Simulation summary

Heusler LiAg2Sn (space group No. 225)
functional: DFT (r2SCAN)
cell volume per atom: 18.1 A^3/atom
expt.: volume 17.90 Å³/atom (293 K, diffraction)

Cd2 K2 Te3 (space group No. 15)
functional: r²SCAN+rVV10
cell volume per atom: 35.8 A^3/atom

Ge4 Mg3 Pb2 S16 Sr2 Tl2 (space group No. 122)
functional: hybrid DFT (HSE06)
cell volume per atom: 24.8 A^3/atom

As2 Ga1 Si5 Sr1 Zn1 (space group No. 164)
functional: DFT (r2SCAN)
cell volume per atom: 21.7 A^3/atom

Bi1 F6 N1 O1 (space group No. 205)
functional: r²SCAN+rVV10
cell volume per atom: 13.9 A^3/atom

Au5 Cd1 Si1 (space group No. 63)
functional: DFT (r2SCAN)
cell volume per atom: 18.0 A^3/atom

Cl2 Xe1 (space group No. 139)
functional: DFT (r2SCAN)
cell volume per atom: 47.5 A^3/atom

Ge4 Hg1 O12 Si3 (space group No. 173)
functional: hybrid DFT (HSE06)
cell volume per atom: 20.2 A^3/atom

ScReB4 (space group Pbam)
functional: DFT (r2SCAN)
cell volume per atom: 9.7 A^3/atom

Mg2 S4 Th1 (space group No. 74)
functional: DFT (r2SCAN)
cell volume per atom: 24.2 A^3/atom

Be4 Li1 N8 V3 (space group No. 81)
functional: DFT (r2SCAN)
cell volume per atom: 9.1 A^3/atom

Bi1 I1 O2 Sr1 (space group No. 62)
functional: r²SCAN+rVV10
cell volume per atom: 22.7 A^3/atom
expt.: Bi1 I1 O2 Sr1 (Cmcm): volume 22.80 Å³/atom (diffraction)

MgAl2As2Se (space group Pmn21)
functional: r²SCAN+rVV10
cell volume per atom: 23.7 A^3/atom

N4 Si1 Sr2 Ti1 (space group No. 29)
functional: DFT (r2SCAN)
cell volume per atom: 14.4 A^3/atom

Ca2Ni3O8 (space group C2/m)
functional: r²SCAN+U
cell volume per atom: 11.0 A^3/atom

Cr1 Ni1 (space group No. 123)
functional: DFT (r2SCAN)
cell volume per atom: 11.7 A^3/atom

rocksalt SrTe (space group No. 225)
functional: r²SCAN+rVV10
cell volume per atom: 37.0 A^3/atom

O24 Rh1 Ta9 (space group No. 1)
functional: r²SCAN+rVV10
cell volume per atom: 11.7 A^3/atom

Ba1 Cu1 S3 Sc1 (space group No. 63)
functional: DFT (r2SCAN)
cell volume per atom: 21.4 A^3/atom

Na1 P1 Pt3 (space group No. 129)
functional: DFT (PBEsol)
cell volume per atom: 16.7 A^3/atom

ordered Mg0.75Zn0.25O2 (space group No. 148)
functional: DFT (r2SCAN)
cell volume per atom: 9.5 A^3/atom

Ge2SeS (space group Pmc21)
functional: rev-vdW-DF2
cell volume per atom: 22.2 A^3/atom

La1 O6 Ru2 Sr1 (space group No. 31)
functional: DFT (r2SCAN)
cell volume per atom: 12.3 A^3/atom

Li4 Mo1 O5 (space group No. 2)
functional: DFT (r2SCAN)
cell volume per atom: 8.8 A^3/atom
expt.: volume 8.91 Å³/atom (diffraction)